Computed values

LiZn3 [P-3m1, no. 164] / r2SCAN / atomic volume 14.7 Å^3/atom
ReAlGe [P4/nmm, no. 129] / r2SCAN / heat of formation -0.23 eV atom⁻¹
TlCuO [I-4m2, no. 119], temperature: 900, bands: hse06, carriers: electrons, doping: 19 / r2SCAN's bands fitted to HSE06's (with spin-orbit coupling) / HSE06 band gap of the underlying bands, including spin–orbit coupling 1.38 eV
SiPF7 [P213] / r2SCAN+rVV10 / magnetization M 0.00 Bohr magnetons per atom
Pt2HfO6 [Pmn2_1, no. 31] / HSE06 / calculated min. direct gap 2.34 eV
Be4Si2C5 [P-3m1, no. 164] / r2SCAN / volumetric mass density 2.72 g/cm^3 / energy relative to competing phases 333 meV atom⁻¹ / cohesive energy per atom 5.63 eV atom⁻¹ / density of states at the Fermi level 0.22 per eV per atom
Cu2CdTiTe4 [P-42m, no. 111], temperature: 300 / Boltzmann equation in PET-MAD, on a structure that the potential relaxed and DFT didn't / direction-averaged lattice thermal conductivity at room temperature from the phonon BTE with a machine-learning interatomic potential 1.28 W/m·K / largest principal value of the lattice thermal conductivity tensor at room temperature (machine learning interatomic potential, phonon BTE) 1.69 W/m·K / min. principal κL (300 K, BTE, MLIP) 0.46 W/m·K / ratio of maximum to minimum directional lattice thermal conductivity at room temperature from the Boltzmann transport equation with a machine learning interatomic potential 3.67 / isotropic average of κl at room temperature in the absence of isotopic disorder (MLFF-based Boltzmann transport calculation) 1.29 W/m·K / average phonon linewidth-to-frequency ratio at room temperature from the Boltzmann transport equation with a machine-learned interatomic potential 4.44 %
Hg2WO4 [C2/c, no. 15] / HSE06 / calculated band-gap energy 3.26 eV
LiSiON [Pca21] / r2SCAN / volumetric mass density 2.76 g/cm^3 / energy relative to competing phases -15 meV atom⁻¹ / cohesive energy per atom 5.51 eV atom⁻¹
orthorhombic ZnSiN2 (210) surface [Pna2_1, no. 33] / r2SCAN (remark: may be polar) / specific surface energy 2.31 J/m²
CoPd2Ag [P-6m2, no. 187] / r2SCAN / heat of formation 0.04 eV atom⁻¹
monoclinic MnV2O6 / r2SCAN / calculated min. direct gap 1.04 eV; vs measured: smallest direct gap 1.44 eV (powder, diffuse reflectance)